Calculated properties

Crystal & Symmetry & System & Method & Remark & E$_{f}$ [eV per atom] & measured \\
\hline
YTiAu6 & P1 & P1 order with 67% unlike pairs & HSE06 & doubtful: it includes the strain energy of another functional's geometry & -0.5 & - \\
GeSi8C & R3m & - & LDA & - & 0.2 & - \\
URh2Ge2 & P4/nmm & - & PET-OMat-S (machine-learned potential) & not the ground state & -0.5 & - \\
HfMo$_{3}$Se$_{2}$Te$_{6}$ & P3m1, no. 156 & - & vdW-DF-cx & doubtful: it includes the strain energy of another functional's geometry & -0.4 & - \\
BaHfAs$_{2}$ & P6$_{3}$/mmc, no. 194 & - & LDA & - & -1.1 & - \\
Mg$_{4}$FeSTe$_{4}$ & I$\bar{4}$, no. 82 & - & PBEsol & - & -0.7 & - \\
Hg3ZnS4 & Amm2 & Imm2 order & BEEF-vdW & doubtful: it includes the strain energy of another functional's geometry & -0.2 & - \\
Sr$_{2}$Mg$_{2}$ZnHg$_{3}$Si$_{4}$ & P1, no. 1 & - & PET-OMAD-S (machine-learned potential) & doubtful & -0.2 & - \\
Pb$_{2}$Hg$_{3}$SSe$_{4}$ & R3m, no. 160 & - & PBEsol & - & -0.3 & - \\
Sc$_{2}$Ti$_{2}$PSb & I4mm, no. 107 & - & r2SCAN & - & -1.0 & - \\
NbSSe & P3m1 & - & r2SCAN+D3(BJ) & - & -1.1 & - \\
SnSe & Imm2, no. 44 & - & RPA@r2SCAN & doubtful: it includes the strain energy of another functional's geometry & -0.4 & SnSe (Pnma): formation enthalpy -89.96 kJ/mol \\
TlGeS$_{3}$ & P$\bar{3}$1m, no. 162 & - & HSE06+D3(BJ) & - & -0.3 & - \\
C$_{3}$F$_{3}$BrN$_{2}$S$_{3}$ & P2$_{1}$/m, no. 11 & - & r2SCAN+D3(BJ) & - & -0.4 & - \\
Fe$_{5}$Pt$_{2}$PdNi$_{2}$ & P4/mmm, no. 123 & - & BLYP & doubtful: it includes the strain energy of another functional's geometry & 0.0 & - \\
V2WFe3Co6 & R3m & - & PBE & - & -0.1 & - \\